DFT results

TiRu3Al2 (P-3m1) by r2SCAN => volume 13.7 Å³ per atom
Ba₂InSe₄ (P2₁/m) by r2SCAN => volume 31.9 Å³ per atom
Nb₂Ru (Fmmm) by HSE06 => volume 16.3 Å³ per atom
Ge₃Si₄C₃ (Cm) by PBEsol => volume 14.1 Å³ per atom
TaVMo₂O₁₁ (R3m) by r²SCAN+D3(BJ) => volume 14.5 Å³ per atom
NbTa8 (I4/mmm) by PBEsol => volume 17.7 Å³ per atom
MgSO₄ (I4₁/amd) by SevenNet-0+D3(BJ) (machine-learned potential) => volume 10.1 Å³ per atom [lab value: MgSO4 (Pnma): volume = 11.30 Å³/atom (4 K, diffraction)]
Cu₆Al (R3̄m) by r2SCAN => volume 12.0 Å³ per atom
La₃V₂N₆ (I4/mmm) by PET-MAD-S 1.6 (machine-learned potential) => volume 13.7 Å³ per atom [lab value: volume = 14.01 Å³/atom (diffraction)]
Sc₂ZrTi₃Nb₂C₈ (C2/m) by r²SCAN+rVV10 => volume 11.3 Å³ per atom
Ir₄SbAs₃Te₄ (P1) by MACE-MPA-0 (machine-learned potential) => volume 21.0 Å³ per atom
Hf3Au4 (I4/mmm) by PET-OMAD-S (machine-learned potential) => volume 18.4 Å³ per atom
Eu4NiPtCu2Al8 (Cm) by r2SCAN => volume 20.2 Å³ per atom
Fe₅Rh₃ (Im3̄m) by r2SCAN => volume 13.0 Å³ per atom
Y₆Ga₂SeS₁₁ (Cm) by HSE06 => volume 23.0 Å³ per atom
Zr2Ru3NiSi3 (Amm2) by r2SCAN => volume 14.8 Å³ per atom